Computed values

Crystal & Space group & observed & Method & Volume [Å³ per atom] \\
\hline
B1 lanthanum antimonide & - & volume 34.35 Å³/atom (diffraction) & r2SCAN+rVV10 & 34.8 \\
Pt$_3$NiSi$_4$ & P2$_1$/m & - & r2SCAN meta-GGA & 14.3 \\